r²SCAN's bands with HSE06's correction to the gap (without spin-orbit coupling) gives Si2C (disilicon carbide) in P4_2/ncm (temperature: 300, carriers: holes, doping: 19) a calculated bandgap used in the calculation of 1.69 eV. r2SCAN gives La2O2Se in P-3m1 a mean atomic volume of 20.8 Å^3/atom. Experiment gives it a volume of 20.44 Å³/atom (diffraction). r2SCAN gives Cu5S3 in P6_3/mmc a mass density of 5.20 g/cm3, a ΔE vs. competing phases of 45 meV atom⁻¹, a cohesion energy of 3.74 eV/atom and a D(E_F) of 0.29 per eV per atom. r2SCAN predicts that sillimanite (Al2SiO5) has a mass density of 3.24 g/cm3, a ΔE vs. competing phases of -2 meV atom⁻¹ and a cohesion energy of 6.46 eV/atom. As measured, it has a density of 3.2 g/cm³ (sillimanite). r2SCAN predicts that LiAl7O2N6 in Pmc21 has a mean atomic volume of 10.3 Å^3/atom. r2SCAN gives the (001) surface plane of Os4ZnAl6Ge in P2 (remark: may be polar) a surface energy γ of 2.08 J m-2. r2SCAN predicts that SrRuH8 in I-4m2 has a mass density of 3.55 g/cm3 and a cohesion energy of 2.97 eV/atom. HSE06 gives zinc-blende manganese selenide a heat of formation of -1.07 eV/atom. In the lab, MnSe (Fm-3m) shows a formation enthalpy of -154.9 kJ/mol. r2SCAN gives a N substitutional on O in Na2TlVO4 in I-42m an acceptor emission bandwidth at RT of 0.60 eV. r2SCAN predicts that a neutral S-site vacancy in Sr7Ge2S6 in Fmm2 (S-rich) has a formation energy E_f of 4.92 eV. r2SCAN gives Ba2Sc8Ni7Sb8S2 in P-4m2 a bulk elastic modulus of 84 GPa. r2SCAN gives Pd5In8 in Pm-3m a calculated band gap E_g of 0.00 eV. vdW-DF3-opt2 gives Tl5GeS4 in C2/m a mass density of 6.76 g/cm3 and a ΔE vs. competing phases of 106 meV atom⁻¹. the study of adsorption in BEEF-vdW (on RPBE's structures) predicts that the (0001) surface plane of MnIr3 in P6_3/mmc has a standard deviation of the oxygen adsorption energy over the BEEF-vdW ensemble of 0.20 eV, a Bayesian error estimate for the CO adsorption energy (BEEF-vdW) of 0.14 eV and a BEEF-vdW ensemble uncertainty in the adsorption energy difference between O and CO of 0.26 eV. r²SCAN+rVV10 predicts that MnW18S35 in P3m1 has a mass density of 7.71 g/cm3, a ΔE vs. competing phases of 44 meV atom⁻¹ and a cohesion energy of 5.72 eV/atom. r²SCAN+U gives La8Mg4Ga2Ge2O23 in P1 a heat of formation of -3.19 eV/atom. r2SCAN gives Zr4SiB2N2 in P-6m2 a modulus of rigidity (G) of 135 GPa and an elastic modulus of 333 GPa. r2SCAN predicts that KSrTiTaN4 in P4/nmm has a mean atomic volume of 15.7 Å^3/atom. r2SCAN predicts that the (210) surface plane of Ag2BiIF4 in P4/mmm has a surface energy γ of 0.32 J m-2. r²SCAN+rVV10 predicts that the (103) surface plane of YBi2O6 in I4/mmm has a surface energy γ of 0.79 J m-2. r²SCAN+rVV10 gives TeO2 (tellurium dioxide) in Pbcn a bulk elastic modulus of 35 GPa. In experiments on TeO2 (tetragonal, P41212), the bulk modulus is 43.73 GPa (298 K, adiabatic, Hill average from single-crystal constants, ultrasonic pulse). r2SCAN predicts that the (0001) surface plane of Ni2Ga2Ge in P-3m1 (slab: large) has an E_ads(H) from r2SCAN of -0.30 eV. r²SCAN+D4 gives NbAsO4 in Pnma a mean atomic volume of 13.7 Å^3/atom. r2SCAN gives a neutral O vacancy in BiGeBO5 in P31 a net moment change per monovacancy (ΔM_vac) of 0.00 μB. HSE06 predicts that Mg7RuMo16O56 in P1 has a calculated direct band gap of 2.51 eV, a calculated band gap including spin-orbit coupling of 2.48 eV, a mass density of 3.43 g/cm3 and a ΔE vs. competing phases of 39 meV atom⁻¹. r²SCAN+rVV10 gives Bi3Sb2Br2F13 in Cc a magnetic moment of 0.00 Bohr magnetons per atom. r2SCAN gives the (111) surface of HfO2 in Pa-3 a surface energy γ of 1.07 J m-2. r2SCAN predicts that ScHf2N in R3m has a calculated band gap E_g of 0.00 eV. r²SCANh predicts that Y7Al16NbN24 in Pm (remark: the magnetic order is undecided) has a site magnetic moment (max.) of 0.85 μB and a spontaneous magnetization of 0.04 T. r²SCAN+U+rVV10 predicts that Li2Ni4O5 in P-3m1 has a modulus of rigidity (G) of 101 GPa and an elastic modulus of 253 GPa. r2SCAN gives HfSnN2 in P2_1/m a mass density of 7.88 g/cm3 and a cohesion energy of 5.74 eV/atom. r2SCAN predicts that the (001) surface plane of TiPd4Zn3 in P2_1 (slab: large) has an E_ads(O) from r2SCAN of 0.03 eV, a CO adsorption energy (r2SCAN) of -1.08 eV and a r2SCAN adsorption energy of O relative to that of CO of 1.12 eV.